Computed values

## RbYZnS3 (space group Cmcm)
HSE06 results
calculated smallest valence-to-conduction band separation at the same k-point: 3.75 eV
calculated band gap in the presence of spin-orbit coupling: 3.63 eV

## rhombohedral ScInS2 (space group #160)
GW (G0W0 from r2SCAN) results
calculated smallest valence-to-conduction band separation at the same k-point: 2.62 eV
QP weight at the VBM: 0.76
QP renormalization factor Z_CBM: 0.76
calculated band gap in the presence of spin-orbit coupling: 1.26 eV
calculated min. direct gap (incl. SOC): 2.61 eV

## Cs4Ti3S14 (space group C2/c)
r2SCAN+rVV10 results
calculated smallest valence-to-conduction band separation at the same k-point: 1.48 eV

## ZrTiI6 (space group C2/m)
r2SCAN+U+rVV10 results
calculated smallest valence-to-conduction band separation at the same k-point: 1.06 eV
calculated band gap in the presence of spin-orbit coupling: 1.06 eV

## monoclinic AcPuN2I (space group #11)
HSE06 results
calculated smallest valence-to-conduction band separation at the same k-point: 1.87 eV

## monoclinic ordered CaTe0.75S0.25 (space group #13)
HSE06 results
calculated smallest valence-to-conduction band separation at the same k-point: 2.26 eV
calculated band gap in the presence of spin-orbit coupling: 2.02 eV
calculated min. direct gap (incl. SOC): 2.02 eV

## monoclinic RbKRuO4 (space group #11)
HSE06 results
calculated smallest valence-to-conduction band separation at the same k-point: 2.69 eV

## orthorhombic ordered InI0.75Cl0.25 (space group #65)
HSE06 results
calculated smallest valence-to-conduction band separation at the same k-point: 1.31 eV
calculated band gap in the presence of spin-orbit coupling: 1.20 eV
calculated min. direct gap (incl. SOC): 1.24 eV

## monoclinic Cs3CeY2S6 (space group #12)
HSE06 results
calculated smallest valence-to-conduction band separation at the same k-point: 2.78 eV

## trigonal KTlNpCl6 (space group #163)
HSE06 results
calculated smallest valence-to-conduction band separation at the same k-point: 3.24 eV

## orthorhombic Fe3P6O20 (space group #20)
HSE06 results
calculated smallest valence-to-conduction band separation at the same k-point: 1.08 eV

## triclinic Au3ScO6 (space group #2)
HSE06 results
calculated smallest valence-to-conduction band separation at the same k-point: 2.57 eV
calculated band gap in the presence of spin-orbit coupling: 2.52 eV
calculated min. direct gap (incl. SOC): 2.52 eV

## RhGeSe (space group P21)
r²SCAN results
calculated smallest valence-to-conduction band separation at the same k-point: 0.62 eV

## monoclinic FrAlTe2 (space group #15)
HSE06 results
calculated smallest valence-to-conduction band separation at the same k-point: 2.97 eV
calculated band gap in the presence of spin-orbit coupling: 2.69 eV
calculated min. direct gap (incl. SOC): 2.88 eV

## Cu2O(SeO3) (space group P21/c)
HSE06 results
calculated smallest valence-to-conduction band separation at the same k-point: 3.56 eV
experimental value: Cu2O(SeO3) (P213): optical gap 2.5 eV (roughly, the onset of charge-transfer excitations, at 15 K, by spectroscopic ellipsometry, on a single crystal)

## triclinic GdPSe3S (space group #2)
HSE06 results
calculated smallest valence-to-conduction band separation at the same k-point: 2.22 eV

## orthorhombic YCrGeO5 (space group #55)
HSE06 results
calculated smallest valence-to-conduction band separation at the same k-point: 4.84 eV

## orthorhombic Ba3Te2S (space group #71)
HSE06 results
calculated smallest valence-to-conduction band separation at the same k-point: 2.59 eV
calculated band gap in the presence of spin-orbit coupling: 2.08 eV
calculated min. direct gap (incl. SOC): 2.47 eV

## tetragonal K2MgSnPo4 (space group #121)
HSE06 results
calculated smallest valence-to-conduction band separation at the same k-point: 1.28 eV
calculated band gap in the presence of spin-orbit coupling: 0.58 eV
calculated min. direct gap (incl. SOC): 1.00 eV

## cubic Cs2YPuO6 (space group #225)
r²SCAN results
calculated smallest valence-to-conduction band separation at the same k-point: 1.95 eV
calculated band gap in the presence of spin-orbit coupling: 1.46 eV

## α-K2Hg3Sn2S8
r2SCAN+rVV10 results
calculated smallest valence-to-conduction band separation at the same k-point: 2.23 eV
calculated band gap in the presence of spin-orbit coupling: 1.54 eV
experimental value: band gap 2.39 eV (α, orthorhombic)

## monoclinic Gd(TeO3)F (space group #11)
HSE06 results
calculated smallest valence-to-conduction band separation at the same k-point: 4.57 eV
calculated band gap in the presence of spin-orbit coupling: 4.46 eV

## monoclinic BiBrCl4 (space group #15)
HSE06 results
calculated smallest valence-to-conduction band separation at the same k-point: 3.54 eV
calculated band gap in the presence of spin-orbit coupling: 2.87 eV
calculated min. direct gap (incl. SOC): 2.87 eV

## TlFeF3 (space group Cmmm)
HSE06 results
calculated smallest valence-to-conduction band separation at the same k-point: 3.07 eV
calculated band gap in the presence of spin-orbit coupling: 2.87 eV

## trigonal TiVI6 (space group #162)
HSE06 results
calculated smallest valence-to-conduction band separation at the same k-point: 1.42 eV
calculated band gap in the presence of spin-orbit coupling: 1.28 eV

## monoclinic FeSbO2F2 (space group #15)
HSE06 results
calculated smallest valence-to-conduction band separation at the same k-point: 2.38 eV
calculated band gap in the presence of spin-orbit coupling: 2.32 eV

## monoclinic Na2NbO2(AsO4) (space group #15)
r²SCAN results
calculated smallest valence-to-conduction band separation at the same k-point: 3.83 eV

## monoclinic CoGa2F9 (space group #12)
HSE06 results
calculated smallest valence-to-conduction band separation at the same k-point: 4.15 eV

## cubic cesium tin(IV) bromide
HSE06 results
calculated smallest valence-to-conduction band separation at the same k-point: 2.36 eV
calculated band gap in the presence of spin-orbit coupling: 2.25 eV
calculated min. direct gap (incl. SOC): 2.25 eV

## hexagonal Ba3Mn2ScO9 (space group #194)
HSE06 results
calculated smallest valence-to-conduction band separation at the same k-point: 0.40 eV

## monoclinic Rb2NpI4Br2 (space group #12)
r2SCAN+U results
calculated smallest valence-to-conduction band separation at the same k-point: 1.60 eV
calculated band gap in the presence of spin-orbit coupling: 1.48 eV

## BaP (space group C2/m)
HSE06 results
calculated smallest valence-to-conduction band separation at the same k-point: 0.36 eV
calculated band gap in the presence of spin-orbit coupling: 0.36 eV
calculated min. direct gap (incl. SOC): 0.36 eV